First-principles data

When Ta4Ba5O15 in P-3m1 is calculated with revPBE, the lattice parameter a is 5.879 Å and the c is 12.067 Å. As measured, it has a = 5.79, c = 11.75 Å (Ta4Ba5O15 type).
When orthorhombic iodine is calculated with optB88-vdW, the lattice parameter a is 7.402 Å, the b lattice parameter is 4.581 Å and the c is 9.733 Å. In the lab, I (Cmce) shows a = 4.78, c = 9.77 Å (on the paper's own axes).
We ran vdW-DF-cx on dimorphite (tetraarsenic trisulfide) in Pnma and found that its lattice parameter a is 8.946 Å, its b lattice parameter is 7.825 Å and its c is 10.121 Å. As measured, it has a = 9.12, b = 7.99, c = 10.1 Å (diffraction, on the paper's own axes).
When barium zinc fluoride in Cmc21 is calculated with HSEsol, the lattice parameter a is 4.143 Å, the b lattice parameter is 14.508 Å and the c is 5.814 Å. Measurements on BaZnF4 (Cmc21) find a = 4.204, b = 14.573, c = 5.848 Å (290 K, diffraction, on the paper's own axes).
When orthorhombic iridium monosilicide is calculated with r2SCAN+D3, the lattice parameter a is 5.527 Å, the b lattice parameter is 3.223 Å and the c is 6.256 Å. Measurements on it find a = 5.558, b = 3.211, c = 6.273 Å (diffraction, on the paper's own axes).
When lithium perchlorate in Pnma is calculated with LAK, the lattice parameter a is 8.627 Å, the b lattice parameter is 6.703 Å and the c is 4.785 Å. As measured, it has a = 8.645, b = 6.851, c = 4.825 Å (173 K, diffraction, on the paper's own axes).
When Heusler SnZrPd2 is calculated with PBE+D3, the lattice parameter a is 6.556 Å. As measured, it has a = 6.561 Å (cubic MnCu2Al-type full Heusler, 300 K, powder XRD).
When Sn3CdCs2Se8 in P212121 is calculated with r2SCAN+D4, the lattice parameter a is 8.005 Å, the b lattice parameter is 12.856 Å and the c is 18.638 Å. In the lab, it shows a = 7.934, b = 12.734, c = 18.539 Å (293 K, diffraction, on the paper's own axes).